tetragonal intermetallic Mn2AuZn (P4/mmm) was studied in WC (remark: not the ground state), where its density of states within about 0.2 eV of the Fermi level equals 0.565 states/eV per atom, its mean Fermi velocity equals 4.709 10⁵ m/s, its spin polarisation near the Fermi level equals -41.83 % and its largest spin moment on one atom equals 3.753 μB.
monoclinic ordered PtGe0.5Si0.5 (P21/m) was studied in revTPSS (remark: doubtful: it includes the strain energy of another functional's geometry), where its formation energy equals -0.60 eV per atom.
tetragonal Nb2Se5 (niobium selenide) (I4/mmm) was studied in SevenNet-l3i5 (machine-learned potential), where its elastic constant C11 equals 52.97 GPa, its elastic constant C12 equals 55.30 GPa, its elastic constant C13 equals 31.54 GPa, its elastic constant C33 equals 44.50 GPa and its elastic constant C44 equals 5.89 GPa.
Within r2SCAN+D3(BJ), Ge2SiC (P-6m2) (at 0.5 GPa) is found to have a volume of 21.0 Å³ per atom.
Within HSE06@PBE, tetragonal CdIn2Se4 (cadmium indium selenide) (P-42m) (+2.25% shear strain between [110] and [001]) is found to have a calculated band gap of 1.65 eV. When unstrained CdIn2Se4 (α, P-42m) is measured, the band gap is 1.51 eV (indirect, absorption edge).
Within SevenNet-l3i5 (machine-learned potential), rhombohedral Hg (remark: doubtful: the cell is unstable against strain in DFT) is found to have an elastic constant C11 of 6.45 GPa, an elastic constant C12 of 3.09 GPa, an elastic constant C13 of 2.11 GPa, an elastic constant C33 of 7.47 GPa and an elastic constant C44 of 0.72 GPa. In experiments on Hg (R-3m), the C11 is 36 GPa (trigonal, single crystal, solid mercury), the C12 is 28.9 GPa (rhombohedral, single crystal, 83 K), the C13 is 30.3 GPa (trigonal, single crystal, solid mercury), the C33 is 50.5 GPa (rhombohedral, single crystal, 83 K) and the C44 is 12.9 GPa (rhombohedral, single crystal, 83 K).
Nb4CN3 (Cmmm) (+1.12% shear strain between [001] and [010]) was studied in DFT (r2SCAN), where its mean distance to the nearest neighbour equals 2.181 Å, its shortest distance from Nb to its first shell of neighbours equals 2.138 Å and its longest distance from Nb to its first shell of neighbours equals 2.297 Å.
Within LAK, cubic AlSb is found to have a volume of 30.8 Å³ per atom. As measured, AlSb (F-43m) has a volume of 28.86 Å³/atom (diffraction).
Within GLLB-SC, a freestanding sheet of ordered Sn0.5Ge0.5Se (+3.6% biaxial strain in its plane) is found to have a mean electron effective mass of 0.29 electron masses.
NbCrAlC (P63mc) was studied in DFT (PBE), where its formation energy equals -0.34 eV per atom.
orthorhombic ZrTa3Si4 (zirconium tantalum silicide) (Pmm2) (at 8 GPa) was studied in DFT (PBE), where its calculated band gap equals 0.00 eV.
trigonal ordered ZnSe0.5Te0.5 (P3m1) was studied in DFT (PBEsol), where its elastic Debye temperature equals 241.2 K.
rhombohedral KAgBrI (R3m) was studied in PBE+D3(BJ), where its volume equals 31.8 Å³ per atom.
tetragonal intermetallic SmNiFeSn2 (I-4m2) (at 2 GPa) was studied in DFT (PBEsol), where its lattice constant a equals 4.324 Å, its lattice constant c equals 10.59 Å, its density equals 8.424 g/cm³, its mean distance to the nearest neighbour equals 2.664 Å, its shortest distance from Sn to its first shell of neighbours equals 2.487 Å and its longest distance from Sn to its first shell of neighbours equals 2.487 Å.
Within MACE-MPA-0+D3(BJ) (machine-learned potential), Sb4OSe4Te (Cm) is found to have a formation energy of -0.39 eV per atom.
Pd3Ni3Cd2N2 (P4mm) was studied in MACE-MPA-0 (machine-learned potential) (remark: doubtful: it relaxed to a cell whose proportions differ from the given one's by over 8%), where its volume equals 13.4 Å³ per atom.
Within WC, wurtzite InN (+1.6% uniaxial strain along [0001]) is found to have a volume of 16.0 Å³ per atom. Experimentally, unstrained InN (P63mc) has a volume of 15.39 Å³/atom (diffraction).
Within DFT (PBE), InGa3As2Sb2 (Pm) (-3% biaxial strain in the (001) plane) is found to have a calculated band gap of 0.00 eV.
Within DFT (PBEsol), a freestanding sheet of GeSc2SeTe3 is found to have a mean distance to the nearest neighbour of 2.779 Å, a height between the outermost atoms of 10.65 Å, a lattice constant a of 3.961 Å and a mean distance from the Sc site to its 6 nearest neighbours of 2.888 Å.
CuAu-ordered GaP0.5As0.5 (P-4m2) was studied in hybrid DFT (HSE06), where its calculated band gap equals 1.72 eV. Experimentally, GaP0.5As0.5 (alloy, F-43m) has a band gap of 2.0 eV (300 K).
Within DFT-LDA, 2H-AgInO2 (P63/mmc) (-3% biaxial strain in the (0001) plane) (remark: doubtful: the gap is so narrow that the bands may be crossed or inverted) is found to have a calculated band gap of 0.14 eV. Measurements on unstrained AgInO2 (R-3m) find an optical gap of 1.9 eV (optical onset).
A sheet of GeSb2Te4 was studied in revPBE (remark: doubtful), where its ionization potential equals 5.10 eV.
Within rigid-ion Morse (force field), rhombohedral ordered Mg0.2Zn0.8O (R-3m) is found to have a shear modulus (Hill average) of 110.9 GPa, a Young's modulus (Hill average) of 277.6 GPa, an elastic constant C11 of 338.4 GPa, an elastic constant C12 of 113.3 GPa, an elastic constant C13 of 106.1 GPa and an elastic constant C33 of 345.6 GPa.
Within DFT (PBE), orthorhombic ordered Zr0.5Ti0.5NbSi2 (Pmm2) is found to have a lattice constant a of 3.657 Å, a lattice constant b of 7.624 Å, a lattice constant c of 4.640 Å, a density of 5.612 g/cm³, a mean distance to the nearest neighbour of 2.634 Å and a shortest distance from Si to its first shell of neighbours of 2.611 Å.
trigonal CuFeOS (P3m1) was studied in DFT (PBEsol) (remark: not the ground state), where its net magnetic moment equals 1.09 μB per atom.
Within DFT (PBE), tetragonal CeO2 (cerium oxide) (I41/amd) is found to have a shear modulus (Hill average) of 21.87 GPa, a Young's modulus (Hill average) of 61.85 GPa and an energy relative to the fluorite structure of 128.0 meV/atom. As measured, CeO2 (Fm-3m) has a Young's modulus of 200 GPa (ceramic, 297 K). As measured, CeO2 (cubic fluorite, Fm-3m) has a shear modulus of 82.7 GPa (ceramic, ultrasonic shear sound speed and XRD density).
Within rigid-ion Morse (force field), tetragonal Sr2TiSnO6 (strontium titanium tin oxide) (P4/mmm) (on the lattice of Ba2TiSnO6) (remark: without LO-TO splitting) is found to have a highest zone-center phonon frequency of 723 cm⁻¹.
Sc2PCl (Fmmm) (at 3 GPa) was studied in DFT-LDA, where its volume equals 17.9 Å³ per atom.
tetragonal perovskite PbVO3 (no spin) was studied in DFT (PBEsol), where its calculated band gap equals 0.00 eV.
Within DFT (PBEsol), orthorhombic intermetallic Ru3RhCo2Al6 (Cmmm) (-0.8% biaxial strain in the (001) plane) is found to have a volume of 12.5 Å³ per atom.
Within PBE+D3(BJ), monoclinic ordered MoS0.75Se1.25 (Pm) (+1% uniaxial strain along [100], other dimensions held) (remark: doubtful) is found to have a mean electron effective mass of 0.58 electron masses.
trigonal ordered In0.5Ga0.5As0.5Sb0.5 (P3m1) (-3.6% biaxial strain in the (0001) plane) was studied in MACE-MPA-0 (machine-learned potential), where its energy relative to the unstrained cell equals 22.94 meV/atom and its mean in-plane stress, positive in tension equals -3.424 GPa.